Compound & Space group & System & experimental value & Theory & Result \\
\hline
Si3As3N & P63/m & (0001) surface, 9.6 Å film & - & HSE06@PBE & E_vac − E_VBM 5.6 eV \\
Fe3CoPdNi & Amm2 & - & - & LDA & cell volume per atom 11 Å³/atom \\
ordered Ge1.5Si1.5N4 & C2 & point defect In(Si) (site 1 of 2), 1 in 6 & - & mBJ & net spin magnetic moment per cell 1 Bohr magnetons; highest spin magnetic moment among all atomic sites 0.216 Bohr magnetons \\
rock salt TiN & - & - & volume = 9.49 Å³/atom (diffraction) & GGA-PBEsol & cell volume per atom 9 Å³/atom \\
PdNiGe2 & Pmn2_1 & - & - & GGA-PBE & unit-cell edge length a 3.564 Å; lattice parameter b 5.616 Å; unit-cell parameter c 6.080 Å; density 8.470 g/cm3; average nearest-neighbor distance 2.436 Å; separation of the closest pair of atoms 2.426 Å \\
Hf2Zr2TiAlN6 & C2 & - & - & SevenNet-0 (machine-learned potential) & isotropic shear modulus μ (Hill approximation) 117.9 GPa; VRH Young's modulus 308.1 GPa; frequency of the highest optical mode at Γ in the computed cell 581.0 cm-1; ΔE_mix vs. C2 HfZrTiN3 and C2 HfZrAlN3 -2.208 meV atom⁻¹; Poisson's ratio (Voigt–Reuss–Hill average) 0.307; polycrystalline longitudinal sound velocity 7.013 km/s \\
ferroelectric LiNbO3 & - & point defect W(Nb), 1 in 8 & - & GGA-PBEsol & unit-cell edge length a 5.138 Å; unit-cell parameter c 13.76 Å; mean dopant-site bond length (CN = 6) 1.940 Å; relative change in mean atomic volume -0.160 % \\
BaZnOS & Cmcm & - & - & r2SCAN+D3(BJ) & E_form -2.1 eV/atom \\